Relaxed structures from a DFT study of interstitial Mn in As2Se3 (C2/m)

They can include metastable forms and reference structures, such as a clean host or a free molecule. Learned potentials proposed many of the starting structures, and made any amorphous part.

A periodic cell (As20MnSe30, charge -1, net moment 4 μB), relaxed in DD-RSH-CAM:
51
Lattice="-0.8078 0 9.4708 6.8407 -9.333 0.0162 6.8407 9.333 0.0162" pbc="T T T"
Se 4.951 -5.588 0.124
Se 11.851 0.156 0.22
Se 5.032 1.709 0.247
Se 4.956 5.395 0.293
As 2.717 1.813 1.215
As 9.454 3.746 1.309
As 9.61 -3.68 1.37
As 9.648 -0.077 1.382
As 2.7 -2.013 1.517
Se 6.866 -3.793 2.569
Se 10.895 -1.859 2.65
Se 7.133 -0.111 2.725
Se 7.14 -7.538 2.775
Se 7.404 7.496 2.827
Se 7.215 3.61 2.88
Se 3.648 -3.782 3.186
Se 3.638 0.013 3.354
Se 10.4 1.743 3.356
Se 3.285 4.021 3.36
As 7.829 -5.604 4.04
As 7.288 -2.039 4.166
As 8.168 1.743 4.204
As 1.433 0.043 4.288
As 8.209 5.499 4.327
Mn 9.867 -2.827 4.726
As 4.587 -5.686 5.205
As 4.643 -1.796 5.166
As 4.676 1.939 5.273
As 5.597 5.725 5.3
As 11.854 -0.021 5.42
Se 9.566 -0.336 6.106
Se 2.45 1.953 6.132
Se 9.208 3.693 6.118
Se 2.365 -1.851 6.229
Se 5.64 0.074 6.59
Se 5.702 -7.425 6.698
Se 5.446 -3.795 6.668
Se 8.85 -3.774 6.819
Se 5.724 3.801 6.756
Se 6.011 7.506 6.873
As 3.324 -3.652 8.001
As 10.091 -1.973 8.091
As 3.237 3.761 8.106
As 3.351 -0.055 8.179
As 10.094 1.889 8.257
Se 7.923 -1.71 9.18
Se 7.794 1.973 9.23
Se 7.845 -5.752 9.269
Se 1.042 -0.024 9.309
Se 4.323 -1.929 9.478
Se 7.716 5.624 9.486

A periodic cell (As20MnSe30, charge +3, net moment 4 μB), relaxed in DD-RSH-CAM:
51
Lattice="-0.8078 0 9.4708 6.8407 -9.333 0.0162 6.8407 9.333 0.0162" pbc="T T T"
Mn 6.84 -3.733 0.021
Se 4.953 -5.609 0.263
Se 4.954 -1.853 0.264
Se 11.859 0.039 0.279
Se 5.018 1.835 0.265
Se 5.097 5.603 0.297
As 2.626 -1.891 1.343
As 9.733 -3.733 1.431
As 9.564 0.073 1.373
As 2.721 1.794 1.356
As 9.466 3.757 1.362
Se 7.131 -7.469 2.691
Se 7.132 -0.003 2.695
Se 7.083 3.723 2.71
Se 7.083 7.474 2.709
Se 7.083 -3.734 2.777
Se 3.403 -3.735 3.18
Se 3.425 -0.023 3.192
Se 10.266 1.885 3.212
Se 3.484 3.721 3.234
Se 10.327 -1.861 3.252
As 8.081 -5.642 4.075
As 8.084 -1.829 4.078
As 1.188 -0.003 4.058
As 8.029 1.866 4.076
As 8.022 5.599 4.094
As 4.794 -5.638 5.429
As 4.796 -1.826 5.433
As 11.686 0.001 5.445
As 4.845 1.868 5.43
As 4.848 5.601 5.407
Se 9.469 -3.732 6.326
Se 2.552 -1.856 6.257
Se 9.449 -0.017 6.311
Se 2.609 1.887 6.298
Se 9.391 3.728 6.272
Se 5.793 -3.733 6.733
Se 5.744 -7.464 6.811
Se 5.745 0.002 6.814
Se 5.788 3.725 6.795
Se 5.788 7.477 6.794
As 3.144 -3.735 8.072
As 3.314 0.072 8.133
As 10.153 1.793 8.149
As 3.41 3.755 8.146
As 10.251 -1.89 8.159
Se 7.92 -5.612 9.245
Se 7.922 -1.859 9.245
Se 1.018 0.031 9.224
Se 7.859 1.826 9.242
Se 7.78 5.595 9.207

A periodic cell (As20MnSe30, charge -3, net moment 2 μB), relaxed in DD-RSH-CAM:
51
Lattice="-0.8078 0 9.4708 6.8407 -9.333 0.0162 6.8407 9.333 0.0162" pbc="T T T"
Se 5.024 1.914 0.267
Se 5.027 -1.821 0.447
Se 11.873 0.053 0.441
Se 5.093 5.684 0.439
Se 4.973 -5.52 0.591
As 9.489 -0.002 1.195
As 2.787 1.932 1.272
As 9.651 -3.726 1.394
As 2.62 -1.73 1.415
As 9.435 3.765 1.52
Se 6.923 -0.058 2.328
Se 7.006 7.884 2.494
Se 7.03 -3.889 2.557
Se 6.887 3.94 2.622
Se 7.107 -7.33 2.742
Se 10.19 -1.821 3.166
Se 3.44 0.082 3.204
Se 10.245 1.756 3.212
Se 3.491 3.829 3.172
Se 3.247 -3.737 3.289
As 7.883 -1.729 3.824
As 8.04 -5.482 4.029
As 1.132 0.102 3.981
As 7.811 5.58 4.08
As 8.324 0.769 4.29
Mn 7.606 3.087 4.911
As 5.313 1.798 5.323
As 4.818 -5.559 5.405
As 4.902 -1.877 5.447
As 4.968 5.847 5.467
As 11.939 0.108 5.628
Se 9.563 -3.624 6.29
Se 2.677 -1.839 6.316
Se 2.56 1.863 6.43
Se 9.71 0.1 6.506
Se 9.497 3.768 6.49
Se 5.88 -3.76 6.69
Se 5.853 3.753 6.693
Se 5.926 -7.235 6.801
Se 5.937 -0.078 6.759
Se 5.988 7.528 6.885
As 3.231 3.648 7.964
As 3.351 0.079 8.066
As 10.253 1.953 8.311
As 10.353 -1.888 8.37
As 3.41 -3.616 8.476
Se 7.997 -1.869 9.087
Se 7.91 1.911 9.112
Se 7.932 -5.551 9.154
Se 1.114 0.047 9.167
Se 7.918 5.677 9.286

A periodic cell (As20MnSe30, charge +5, net moment 2 μB), relaxed in DD-RSH-CAM:
51
Lattice="-0.8078 0 9.4708 6.8407 -9.333 0.0162 6.8407 9.333 0.0162" pbc="T T T"
Se 4.562 -1.867 0.06
Se 4.953 -5.476 0.215
Se 4.951 1.749 0.213
Se 11.929 0.07 0.312
Se 5.088 5.531 0.302
As 2.282 -1.866 1.275
Mn 6.709 -1.862 1.283
As 2.619 1.824 1.274
As 9.464 3.774 1.287
As 9.572 -3.751 1.469
As 9.578 0.018 1.463
Se 6.937 7.464 2.743
Se 7.215 -7.424 2.762
Se 7.222 3.692 2.766
Se 7.23 -3.716 2.944
Se 3.368 -3.672 3.004
Se 3.368 -0.065 3.003
Se 7.228 -0.014 2.951
Se 10.445 1.951 3.181
Se 3.6 3.654 3.163
Se 10.41 -1.866 3.328
As 1.202 -0.035 4.059
As 8.046 5.635 4.078
As 8.36 -5.826 4.322
As 8.202 -1.866 4.285
As 8.366 2.089 4.325
As 4.87 -5.574 5.392
As 4.766 -1.868 5.415
As 4.861 1.84 5.389
As 4.826 5.561 5.447
As 11.676 0.04 5.463
Se 2.545 1.865 6.091
Se 9.392 3.734 6.108
Se 2.488 -1.864 6.156
Se 9.469 -3.75 6.371
Se 9.476 0.005 6.366
Se 5.724 -7.374 6.845
Se 5.712 3.638 6.843
Se 5.621 -3.703 6.872
Se 5.624 -0.028 6.863
Se 5.778 7.464 6.864
As 3.141 -3.806 8.05
As 3.139 0.072 8.051
As 10.459 -1.867 8.237
As 10.168 1.817 8.228
As 3.324 3.789 8.221
Se 0.814 0.125 9.152
Se 7.655 5.465 9.171
Se 7.825 -5.499 9.321
Se 7.963 -1.862 9.298
Se 7.829 1.767 9.322

A periodic cell (As20MnSe30, charge +5, net moment 4 μB), relaxed in DD-RSH-CAM:
51
Lattice="-0.8078 0 9.4708 6.8407 -9.333 0.0162 6.8407 9.333 0.0162" pbc="T T T"
Se 4.571 -1.866 0.054
Se 4.947 -5.494 0.208
Se 4.94 1.763 0.21
Se 11.93 0.087 0.287
Se 5.09 5.511 0.272
As 2.265 -1.868 1.27
Mn 6.704 -1.861 1.278
As 2.628 1.838 1.304
As 9.473 3.763 1.316
As 9.582 -3.75 1.471
As 9.586 0.015 1.471
Se 6.922 7.466 2.723
Se 7.184 -7.425 2.791
Se 7.188 3.686 2.787
Se 7.216 -3.734 2.92
Se 7.215 0.003 2.928
Se 3.347 -3.64 3.001
Se 3.349 -0.093 2.996
Se 10.423 1.922 3.189
Se 3.578 3.679 3.17
Se 10.357 -1.867 3.358
As 1.176 -0.042 4.06
As 8.013 5.638 4.074
As 8.332 -5.817 4.32
As 8.139 -1.867 4.293
As 8.336 2.08 4.319
As 4.895 -5.57 5.389
As 4.774 -1.864 5.422
As 4.892 1.837 5.383
As 11.717 0.057 5.474
As 4.871 5.546 5.456
Se 2.569 1.849 6.06
Se 9.414 3.747 6.08
Se 2.493 -1.869 6.166
Se 9.508 -3.738 6.356
Se 9.512 0.006 6.355
Se 5.734 -7.358 6.856
Se 5.632 -3.707 6.864
Se 5.629 -0.021 6.864
Se 5.729 3.626 6.851
Se 5.805 7.466 6.867
As 3.15 -3.81 8.059
As 3.147 0.075 8.062
As 10.475 -1.868 8.206
As 10.16 1.825 8.214
As 3.317 3.777 8.199
Se 0.821 0.152 9.178
Se 7.664 5.444 9.191
Se 7.845 -5.491 9.341
Se 7.96 -1.863 9.303
Se 7.848 1.754 9.341

A periodic cell (As20MnSe30, charge +7), relaxed in DD-RSH-CAM:
51
Lattice="-0.8078 0 9.4708 6.8407 -9.333 0.0162 6.8407 9.333 0.0162" pbc="T T T"
Se 4.755 -1.859 0.112
Se 4.978 -5.551 0.238
Se 4.975 1.826 0.218
Se 5.033 5.524 0.241
Se 11.873 0.063 0.262
As 2.351 -1.865 1.269
Mn 6.733 -1.861 1.346
As 2.644 1.826 1.302
As 9.484 3.775 1.31
As 9.558 -3.769 1.429
As 9.551 0.029 1.434
Se 6.999 7.462 2.58
Se 7.219 -7.455 2.799
Se 7.086 -3.619 2.8
Se 7.105 -0.092 2.798
Se 7.235 3.711 2.773
Se 3.36 -3.634 3.005
Se 3.355 -0.143 3.026
Se 10.446 1.915 3.088
Se 3.607 3.704 3.077
Se 10.334 -1.845 3.21
As 1.158 -0.078 4.018
As 8.003 5.665 4.026
As 8.144 -1.861 4.175
As 8.443 -5.891 4.367
As 8.448 2.154 4.373
As 4.978 -5.593 5.382
As 4.778 -1.874 5.413
As 4.972 1.856 5.357
As 11.739 0.072 5.519
As 4.895 5.536 5.486
Se 2.608 1.806 5.999
Se 9.455 3.786 6.032
Se 9.497 -3.762 6.263
Se 2.542 -1.886 6.257
Se 9.499 0.052 6.285
Se 5.68 -3.737 6.844
Se 5.68 0.004 6.821
Se 5.751 -7.374 6.898
Se 5.755 3.64 6.864
Se 5.713 7.467 6.99
As 3.262 -3.798 8.104
As 3.256 0.072 8.104
As 10.407 -1.872 8.184
As 10.149 1.85 8.197
As 3.306 3.748 8.167
Se 0.903 0.091 9.168
Se 7.738 5.498 9.181
Se 7.84 -5.561 9.322
Se 7.832 1.829 9.318
Se 7.741 -1.848 9.375

A periodic cell (As20MnSe30, charge +7, net moment 4 μB), relaxed in DD-RSH-CAM:
51
Lattice="-0.8078 0 9.4708 6.8407 -9.333 0.0162 6.8407 9.333 0.0162" pbc="T T T"
Se 4.973 -5.475 0.201
Se 4.972 1.753 0.191
Se 11.911 0.076 0.277
Se 5.066 5.517 0.259
As 2.242 -1.871 1.227
Mn 6.667 -1.865 1.264
As 2.634 1.837 1.275
As 9.482 3.758 1.282
As 9.549 0.002 1.45
As 9.541 -3.736 1.467
Se 7.271 -7.418 2.691
Se 7.28 3.68 2.687
Se 6.943 7.461 2.693
Se 3.359 -3.664 2.935
Se 7.24 -3.725 2.899
Se 3.362 -0.091 2.935
Se 7.245 0.007 2.894
Se 10.44 1.933 3.078
Se 3.599 3.686 3.068
Se 10.349 -1.845 3.319
As 1.204 -0.035 4.016
As 8.045 5.628 4.036
As 8.398 -5.82 4.304
As 8.142 -1.858 4.264
As 8.4 2.082 4.3
As 4.985 -5.575 5.421
As 4.969 1.839 5.399
As 4.819 -1.871 5.451
As 11.796 0.027 5.547
As 4.931 5.572 5.515
Se 2.631 1.843 5.983
Se 9.486 3.747 6.012
Se 2.527 -1.874 6.133
Se 9.535 -3.757 6.329
Se 9.551 0.029 6.33
Se 5.746 -7.373 6.945
Se 5.627 -3.711 6.933
Se 5.628 -0.018 6.912
Se 5.726 3.636 6.919
Se 5.832 7.459 6.971
As 3.14 -3.813 8.032
As 3.141 0.079 8.04
As 10.44 -1.87 8.233
As 10.177 1.816 8.201
As 3.326 3.783 8.191
Se 0.797 0.153 9.153
Se 7.633 5.435 9.167
Se 7.92 -1.85 9.261
Se 7.816 1.766 9.349
Se 7.813 -5.495 9.361
Se 3.737 -1.865 9.476

A periodic cell (As20MnSe30, charge -2, net moment 1 μB), relaxed in DD-RSH-CAM:
51
Lattice="-0.8078 0 9.4708 6.8407 -9.333 0.0162 6.8407 9.333 0.0162" pbc="T T T"
Se 5.085 -1.954 0.118
Se 4.921 -5.612 0.167
Se 11.766 0.171 0.27
Se 5.102 1.728 0.285
Se 4.99 5.433 0.324
As 2.799 1.79 1.235
As 9.509 -0.027 1.326
As 9.416 3.776 1.343
As 9.639 -3.704 1.375
As 2.711 -1.929 1.416
Se 6.849 -3.927 2.526
Se 7.179 -7.602 2.731
Se 10.764 -1.832 2.661
Se 7.099 -0.131 2.737
Se 7.102 3.79 2.818
Se 7.314 7.52 2.781
Se 3.546 -3.798 3.157
Se 3.653 -0.025 3.286
Se 10.239 1.773 3.331
Se 3.291 3.997 3.356
As 7.821 -5.621 4
As 7.313 -2.175 4.086
As 7.974 1.786 4.065
As 1.45 0.045 4.191
As 8.121 5.598 4.169
Mn 9.847 -2.822 4.743
As 4.566 -5.684 5.27
As 4.735 -1.901 5.302
As 4.882 1.907 5.407
As 5.543 5.868 5.386
As 11.872 -0.016 5.488
Se 9.561 -0.304 6.115
Se 2.617 1.923 6.142
Se 9.201 3.723 6.185
Se 2.471 -1.839 6.302
Se 5.678 -7.369 6.743
Se 5.537 -3.823 6.693
Se 5.75 -0.093 6.655
Se 5.755 3.824 6.738
Se 8.932 -3.807 6.828
Se 6.005 7.623 6.945
As 3.302 -3.712 8.046
As 10.057 -1.933 8.112
As 3.436 -0.077 8.135
As 3.347 3.722 8.149
As 10.053 1.908 8.235
Se 7.926 -5.807 9.218
Se 7.866 -1.737 9.151
Se 7.753 1.97 9.194
Se 1.092 -0.026 9.288
Se 7.768 5.649 9.355

A periodic cell (As20MnSe30, charge -2, net moment 3 μB), relaxed in DD-RSH-CAM:
51
Lattice="-0.8078 0 9.4708 6.8407 -9.333 0.0162 6.8407 9.333 0.0162" pbc="T T T"
Se 5.102 -1.951 0.03
Se 4.925 -5.615 0.155
Se 11.818 0.141 0.223
Se 5.076 1.736 0.221
Se 4.958 5.412 0.297
As 2.794 1.801 1.213
As 9.644 -3.693 1.41
As 9.605 -0.061 1.368
As 9.46 3.774 1.353
As 2.762 -1.961 1.472
Se 6.837 -3.868 2.622
Se 10.868 -1.856 2.678
Se 7.105 -0.177 2.706
Se 7.168 -7.564 2.754
Se 7.146 3.687 2.834
Se 7.394 7.527 2.798
Se 3.597 -3.789 3.186
Se 3.689 0.001 3.316
Se 10.306 1.771 3.339
Se 3.309 4.004 3.372
As 7.843 -5.644 4.043
As 8.046 1.767 4.1
As 7.297 -2.085 4.165
As 1.478 0.058 4.207
As 8.105 5.564 4.223
Mn 9.847 -2.82 4.744
As 4.536 -5.696 5.254
As 4.747 -1.867 5.251
As 5.557 5.778 5.307
As 11.849 0.008 5.448
As 4.807 1.926 5.374
Se 9.543 -0.31 6.1
Se 2.548 1.926 6.135
Se 9.165 3.696 6.156
Se 2.416 -1.848 6.272
Se 5.712 0.009 6.639
Se 5.689 -7.408 6.719
Se 5.461 -3.83 6.676
Se 8.829 -3.782 6.812
Se 5.75 3.871 6.768
Se 6.018 7.564 6.849
As 3.252 -3.68 7.987
As 10.051 -1.944 8.078
As 3.393 -0.077 8.12
As 3.25 3.755 8.107
As 10.06 1.895 8.257
Se 7.898 -1.716 9.175
Se 7.875 -5.777 9.266
Se 1.088 -0.023 9.301
Se 7.779 1.959 9.255
Se 7.751 5.647 9.444

A periodic cell (As20MnSe30, charge +6, net moment 3 μB), relaxed in DD-RSH-CAM:
51
Lattice="-0.8078 0 9.4708 6.8407 -9.333 0.0162 6.8407 9.333 0.0162" pbc="T T T"
Se 4.546 -1.866 0.049
Se 4.957 -5.48 0.207
Se 4.959 1.752 0.207
Se 11.917 0.077 0.303
Se 5.074 5.522 0.289
As 2.246 -1.867 1.246
Mn 6.687 -1.864 1.293
As 2.631 1.829 1.279
As 9.474 3.77 1.294
As 9.556 -3.745 1.478
As 9.56 0.012 1.474
Se 7.244 -7.412 2.713
Se 7.245 3.676 2.711
Se 6.908 7.465 2.713
Se 7.227 -3.73 2.944
Se 7.228 0 2.946
Se 3.351 -3.665 2.973
Se 3.351 -0.071 2.97
Se 10.442 1.955 3.15
Se 3.599 3.651 3.136
Se 10.385 -1.864 3.339
As 1.179 -0.034 4.024
As 8.02 5.63 4.04
As 8.374 -5.82 4.317
As 8.17 -1.866 4.282
As 8.377 2.085 4.314
As 4.911 -5.572 5.412
As 4.802 -1.867 5.435
As 4.905 1.839 5.409
As 11.713 0.042 5.514
As 4.86 5.559 5.493
Se 2.58 1.842 6.053
Se 9.427 3.753 6.073
Se 2.513 -1.867 6.151
Se 9.483 -3.757 6.37
Se 9.491 0.02 6.364
Se 5.714 -7.368 6.907
Se 5.62 -3.708 6.908
Se 5.623 -0.024 6.901
Se 5.702 3.635 6.904
Se 5.795 7.464 6.916
As 3.139 -3.804 8.045
As 3.139 0.073 8.049
As 10.455 -1.866 8.25
As 10.153 1.817 8.219
As 3.309 3.783 8.208
Se 0.801 0.15 9.154
Se 7.642 5.443 9.171
Se 7.942 -1.864 9.304
Se 7.81 -5.513 9.353
Se 7.814 1.78 9.351

A periodic cell (As20MnSe30, charge +6, net moment 5 μB), relaxed in DD-RSH-CAM:
51
Lattice="-0.8078 0 9.4708 6.8407 -9.333 0.0162 6.8407 9.333 0.0162" pbc="T T T"
Se 4.557 -1.867 0.044
Se 4.942 -5.495 0.22
Se 4.941 1.765 0.223
Se 11.917 0.081 0.283
Se 5.075 5.519 0.267
As 2.243 -1.87 1.237
Mn 6.683 -1.865 1.284
As 2.62 1.836 1.295
As 9.462 3.763 1.309
As 9.566 -3.739 1.491
As 9.569 0.007 1.487
Se 6.916 7.465 2.689
Se 7.189 -7.438 2.764
Se 7.189 3.699 2.756
Se 7.215 -3.741 2.924
Se 7.214 0.011 2.926
Se 3.338 -3.62 2.961
Se 3.34 -0.114 2.957
Se 10.398 1.935 3.147
Se 3.557 3.666 3.13
Se 10.343 -1.862 3.401
As 1.175 -0.055 4.032
As 8.013 5.647 4.047
As 8.324 -5.832 4.311
As 8.12 -1.866 4.295
As 8.321 2.092 4.305
As 4.939 -5.562 5.417
As 4.781 -1.866 5.443
As 4.934 1.831 5.411
As 11.771 0.059 5.51
As 4.923 5.547 5.49
Se 2.602 1.832 6.025
Se 9.448 3.762 6.047
Se 2.499 -1.869 6.178
Se 9.54 -3.753 6.334
Se 9.545 0.023 6.334
Se 5.749 -7.356 6.911
Se 5.629 -3.695 6.907
Se 5.627 -0.032 6.904
Se 5.743 3.625 6.904
Se 5.817 7.467 6.921
As 3.14 -3.82 8.055
As 3.14 0.086 8.061
As 10.455 -1.869 8.202
As 10.167 1.82 8.214
As 3.324 3.78 8.198
Se 0.801 0.159 9.152
Se 7.645 5.438 9.163
Se 7.944 -1.866 9.307
Se 7.829 -5.463 9.368
Se 7.832 1.729 9.364

A periodic cell (As20MnSe30, charge +7, net moment 4 μB), relaxed in DD-RSH-CAM:
51
Lattice="-0.8078 0 9.4708 6.8407 -9.333 0.0162 6.8407 9.333 0.0162" pbc="T T T"
Mn 6.857 -3.732 0.031
Se 4.936 -5.592 0.21
Se 4.933 -1.867 0.212
Se 11.908 0.073 0.241
Se 5.073 1.791 0.225
Se 5.149 5.599 0.282
As 2.559 -1.877 1.349
As 9.771 -3.734 1.384
As 9.571 0.054 1.376
As 2.732 1.813 1.355
As 9.406 3.744 1.37
Se 7.186 -7.441 2.554
Se 7.179 -0.029 2.568
Se 7.085 3.707 2.607
Se 7.08 7.489 2.606
Se 7.037 -3.731 2.763
Se 3.349 -3.725 3.159
Se 10.292 -1.874 3.245
Se 3.375 0.019 3.177
Se 10.226 1.849 3.197
Se 3.449 3.734 3.226
As 8.03 -5.632 4.039
As 8.033 -1.836 4.045
As 1.124 0.013 4.011
As 7.973 1.85 4.03
As 7.958 5.598 4.028
As 4.82 -5.637 5.452
As 4.827 -1.828 5.453
As 11.747 0.004 5.495
As 4.912 1.863 5.483
As 4.932 5.603 5.491
Se 2.573 -1.845 6.251
Se 9.496 -0.017 6.342
Se 2.66 1.883 6.32
Se 9.408 3.715 6.267
Se 9.54 -3.74 6.363
Se 5.784 -3.733 6.756
Se 5.691 -7.444 6.924
Se 5.687 -0.023 6.938
Se 5.804 3.714 6.912
Se 5.805 7.488 6.911
As 3.124 -3.736 8.111
As 3.302 0.058 8.125
As 10.143 1.808 8.143
As 3.48 3.737 8.142
As 10.319 -1.872 8.159
Se 7.736 5.596 9.246
Se 7.944 -5.612 9.263
Se 7.944 -1.858 9.271
Se 0.963 0.07 9.27
Se 7.81 1.8 9.288

A periodic cell (As20MnSe30, net moment 3 μB), relaxed in DD-RSH-CAM:
51
Lattice="-0.8078 0 9.4708 6.8407 -9.333 0.0162 6.8407 9.333 0.0162" pbc="T T T"
Se 4.987 -5.583 0.119
Se 5.087 -1.917 0.055
Se 11.834 0.159 0.249
Se 5.043 1.735 0.217
Se 4.97 5.403 0.298
As 2.72 1.812 1.236
As 9.599 -0.04 1.342
As 9.475 3.726 1.344
As 9.638 -3.672 1.392
As 2.672 -1.951 1.414
Se 6.873 -3.806 2.56
Se 7.156 -7.534 2.73
Se 10.837 -1.851 2.671
Se 7.138 -0.108 2.688
Se 7.372 7.479 2.819
Se 7.235 3.655 2.862
Se 3.636 -3.792 3.228
Se 3.637 0.012 3.342
Se 10.383 1.751 3.323
Se 3.285 4.011 3.363
As 7.821 -5.609 4.034
As 7.286 -2.013 4.123
As 8.177 1.787 4.206
As 1.415 0.023 4.252
As 8.261 5.526 4.297
Mn 9.85 -2.819 4.744
As 4.599 -5.659 5.207
As 4.594 -1.833 5.18
As 4.677 1.908 5.265
As 5.572 5.708 5.351
As 11.877 -0.028 5.457
Se 9.572 -0.315 6.109
Se 2.471 1.944 6.148
Se 9.216 3.683 6.13
Se 2.377 -1.846 6.227
Se 5.616 0.04 6.612
Se 5.699 -7.435 6.743
Se 5.482 -3.785 6.656
Se 8.859 -3.786 6.816
Se 5.717 3.802 6.784
Se 5.984 7.501 6.914
As 3.337 -3.687 8.048
As 10.058 -1.965 8.097
As 3.378 -0.032 8.136
As 3.253 3.737 8.129
As 10.132 1.884 8.239
Se 7.86 -5.795 9.239
Se 7.884 -1.709 9.173
Se 1.024 -0.053 9.34
Se 7.811 1.959 9.256
Se 7.766 5.611 9.419

A periodic cell (As20MnSe30, net moment 5 μB), relaxed in DD-RSH-CAM:
51
Lattice="-0.8078 0 9.4708 6.8407 -9.333 0.0162 6.8407 9.333 0.0162" pbc="T T T"
Se 5.022 -5.547 0.079
Se 5.011 1.672 0.209
Se 11.88 0.197 0.253
Se 4.9 5.299 0.362
As 2.66 1.785 1.246
As 9.675 -0.029 1.335
As 9.421 3.746 1.331
As 9.604 -3.672 1.416
As 2.637 -1.928 1.42
Se 10.869 -1.884 2.628
Se 6.691 -3.734 2.682
Se 7.086 -0.048 2.688
Se 7.121 -7.514 2.765
Se 7.261 3.587 2.838
Se 7.416 7.472 2.839
Se 3.668 0.007 3.318
Se 3.729 -3.758 3.352
Se 10.393 1.721 3.42
Se 3.177 4.078 3.387
As 7.748 -5.659 4.127
As 7.192 -1.958 4.163
As 8.126 1.726 4.194
As 1.494 0.001 4.315
As 8.229 5.545 4.383
Mn 9.848 -2.82 4.745
As 4.521 -5.642 5.143
As 4.625 -1.846 5.089
As 4.727 1.968 5.281
As 5.662 5.653 5.311
As 11.947 0.021 5.363
Se 2.285 -1.881 6.106
Se 9.677 -0.383 6.086
Se 2.459 1.975 6.052
Se 9.187 3.691 6.154
Se 5.436 -3.776 6.633
Se 5.596 0.108 6.635
Se 5.735 -7.457 6.709
Se 5.769 3.744 6.785
Se 6.164 7.431 6.792
Se 8.826 -3.753 6.862
As 3.377 -3.712 8.038
As 10.09 -1.965 8.074
As 3.432 -0.049 8.141
As 3.179 3.723 8.138
As 10.194 1.911 8.227
Se 7.953 -1.603 9.11
Se 7.815 -5.834 9.237
Se 7.843 2.022 9.265
Se 0.993 -0.092 9.379
Se 4.35 -1.906 9.46
Se 7.695 5.603 9.484

A periodic cell (As20MnSe30, charge +1, atomic moments summing to 3.8 μB), relaxed in r2SCAN+rVV10 with forces of up to 0.16 eV/Å left:
51
Lattice="-0.8078 0 9.4708 6.8407 -9.333 0.0162 6.8407 9.333 0.0162" pbc="T T T"
Se 5.169 -1.786 0.24
Se 5.133 5.594 0.214
Se 4.958 -5.611 0.283
Se 5.093 1.886 0.301
Se 11.805 0.041 0.431
As 9.436 3.918 0.915
As 2.727 1.792 1.191
As 2.899 -1.722 1.279
As 9.603 -3.902 1.404
As 9.511 -0.127 1.385
Se 7.016 7.591 2.533
Se 7.282 -3.88 2.599
Se 7.094 -7.458 2.703
Se 6.817 3.863 2.761
Se 7.081 -0.182 2.963
Se 10.374 -1.864 3.147
Se 4.118 -3.638 3.188
Se 3.454 -0.031 3.178
Se 3.536 3.717 3.22
Se 10.169 1.903 3.354
Mn 9.115 4.201 3.585
As 1.14 -0.021 3.964
As 8.146 -5.716 4.115
As 8.133 -2.079 4.093
As 7.271 5.743 4.104
As 8.153 1.384 4.538
As 4.79 -2.188 5.019
As 4.991 -5.738 5.394
As 11.605 -0.001 5.387
As 5.012 1.889 5.435
As 4.803 5.636 5.392
Se 2.696 -1.878 6.206
Se 9.268 -0.065 6.241
Se 2.725 1.878 6.184
Se 9.516 3.783 6.183
Se 9.346 -3.724 6.458
Se 5.874 -3.809 6.606
Se 5.726 7.547 6.73
Se 5.774 -7.605 6.848
Se 5.835 3.852 6.75
Se 5.897 0.161 6.889
As 3.357 -3.635 7.853
As 3.699 0.02 8.11
As 3.397 3.71 8.098
As 10.131 -2.064 8.249
As 10.227 1.821 8.342
Se 7.914 5.744 8.871
Se 7.904 -5.643 9.183
Se 1.102 -0.033 9.207
Se 7.816 1.977 9.214
Se 7.829 -1.911 9.276

A periodic cell (As20MnSe30, charge -1, atomic moments summing to 3.8 μB), relaxed in r2SCAN+rVV10 with forces of up to 0.12 eV/Å left:
51
Lattice="-0.8078 0 9.4708 6.8407 -9.333 0.0162 6.8407 9.333 0.0162" pbc="T T T"
Se 5.169 -1.915 0.05
Se 4.949 -5.604 0.182
Se 11.891 0.117 0.215
Se 5.041 1.755 0.275
Se 4.963 5.407 0.319
As 2.697 1.825 1.198
As 9.407 3.744 1.29
As 9.591 -3.717 1.363
As 9.641 -0.086 1.379
As 2.651 -2.018 1.491
Se 6.825 -3.799 2.595
Se 10.84 -1.876 2.74
Se 7.191 -0.165 2.713
Se 7.111 -7.553 2.779
Se 7.37 7.514 2.795
Se 7.16 3.582 2.885
Se 3.579 -3.798 3.189
Se 3.653 0.003 3.337
Se 10.4 1.756 3.328
Se 3.266 4.026 3.364
As 7.79 -5.611 4.051
As 7.431 -2.089 4.199
As 8.168 1.718 4.193
As 1.425 0.047 4.273
As 8.173 5.454 4.314
Mn 9.862 -2.833 4.727
As 4.603 -5.682 5.22
As 4.681 -1.753 5.178
As 4.682 1.964 5.272
As 5.452 5.775 5.274
As 11.89 -0.02 5.419
Se 9.579 -0.328 6.105
Se 2.453 1.947 6.145
Se 9.204 3.701 6.139
Se 2.431 -1.834 6.24
Se 5.693 0.11 6.583
Se 5.735 -7.418 6.699
Se 5.49 -3.816 6.697
Se 8.897 -3.759 6.736
Se 5.673 3.854 6.764
Se 6.036 7.509 6.86
As 3.373 -3.644 8.018
As 10.092 -1.934 8.101
As 3.25 3.773 8.107
As 3.401 -0.057 8.19
As 10.121 1.872 8.271
Se 7.9 -1.711 9.152
Se 7.789 1.931 9.199
Se 7.804 -5.722 9.274
Se 1.047 -0.02 9.256
Se 7.681 5.615 9.436
